First-principles data

RbK₄CuBi₂ in R3̄m, #166 / PBEsol+D3 / effective mass of electrons 0.13 m0
TiGa7 in Fm-3m, +0.5% biaxial strain in the (001) plane / PBEsol+SOC / average volume per atom 16.5 Å³ per atom
Hf6Co4Cu5Au in Amm2, -1.6% uniaxial strain along [001] / HSE06 hybrid DFT / electronic density of states near the Fermi level (within about 0.4 eV) 0.419 states/eV per atom / elastic strain energy 2.201 meV atom⁻¹ / uniaxial tensile stress (negative in compression) -2.631 GPa
Cu₂Sb₂O₂SSe in P4mm, #99 / MACE-MPA-0+D3(BJ) (machine-learned potential) (remark: without LO-TO splitting) / top zone-centre optical mode 375 cm⁻¹
UIrGa₅ in P4/mmm, #123 / DFT-LDA / electronic density of states near the Fermi level (within about 0.2 eV) 0.621 states/eV per atom
C₂₀H₁₂As₄S₄ in C2/c, #15 / PET-MAD-S 1.6+D3(BJ) (machine-learned potential) (remark: without LO-TO splitting) / top zone-centre optical mode 3214 cm⁻¹
ordered Zn₀.₄Cd₀.₆Se₀.₂Te₀.₈ in Cm, #8 / DFT (PBEsol) / formation energy from the elements -0.42 eV/atom
HgTa2O6 in P42/mnm / MACE-MPA-0 (machine-learned potential) (remark: without LO-TO splitting) / top zone-centre optical mode 865 cm⁻¹
Pb2MgSeTe2 in I4/mmm, on the lattice of Pb2CdSeTe2 / HSE06 hybrid DFT / theoretical minimum direct band gap 1.571 eV
C8H5NiS5 in P21, at 3 GPa / r2SCAN+D3(BJ) / lowest zone-centre optic mode frequency (negative when imaginary) 31.19 cm⁻¹
CoF₃ (cobalt trifluoride) in Pm3̄m, #221 / DFT (PBEsol) / average volume per atom 13.2 Å³ per atom; vs observed: CoF3 (R-3c): volume = 12.09 Å³/atom (diffraction)
In₆AlAsP₂Sb₄ in Cm, #8 / HSE06 hybrid DFT / theoretical minimum direct band gap 0.485 eV
HfTaSnS₆ in Cm, #8 / HSE06+D3(BJ) / theoretical bandgap energy 0.00 eV
YGaCl₆ in R3̄, #148 / DFT (PBEsol) / effective mass of electrons 0.99 m0
Mg2Ti2Ir2InAl in P-4m2 / r2SCAN meta-GGA / orientationally averaged effective hole mass (harmonic average) 0.663 m0 / median of the optical transition energies 2.672 eV
B₂PN in Cmm2, #35, Pmm2 chemical order, 67% hetero-pairs / GFN1-xTB (tight binding) / energy per atom referenced to the Amm2 atomic arrangement 11.79 meV atom⁻¹
Ga₂AlN₂P in Imm2, #44, (010) in-plane biaxial strain of +1%, no out-of-plane cell relaxation / B1WC / energy at which optical absorption first reaches 10 per micrometre 3.771 eV / reflectance at 589 nm 20.73 % / n(589 nm) 2.672 / extinction coefficient at 589 nm 0.022 / n(193 nm) 2.829 / extinction coefficient at 193 nm 1.857
Fe5Pt4Ni in Pmmm / MACE-MPA-0 (machine-learned potential) / lowest zone-centre optic mode frequency (negative when imaginary) 44.19 cm⁻¹
Sr₂PtAg in R3m, #160 / HSE06 hybrid DFT / theoretical bandgap energy 0.00 eV
Sc₂Se₃ (scandium(III) selenide) in Immm, #71 / r2SCAN+SOC (remark: doubtful: it includes the strain energy of another functional's geometry) / formation energy from the elements -1.48 eV/atom
In₂B₂Al₃Sb₇ in R3m, #160 / PET-OMat-S (machine-learned potential) / polycrystalline shear modulus in the Voigt-Reuss-Hill approximation 22.76 GPa / Young's modulus (Voigt–Reuss–Hill average) 59.27 GPa / C11 79.55 GPa / C12 32.22 GPa / C13 30.30 GPa / C33 108.3 GPa
ZrO₂ (zirconium dioxide) in Pca2₁, #29, biaxial ε_∥ = -3%, (010) plane / rigid-ion Morse (force field) / elastic strain energy 36.53 meV atom⁻¹ / half-trace of the in-plane stress tensor (compression negative) -17.61 GPa
Ir2InB in Cmcm / PET-OMat-S (machine-learned potential) / lowest zone-centre optic mode frequency (negative when imaginary) 52.56 cm⁻¹
C₁₀Br₂₂ in P1̄, #2 / rVV10 / Poisson's ratio (Hill) 0.320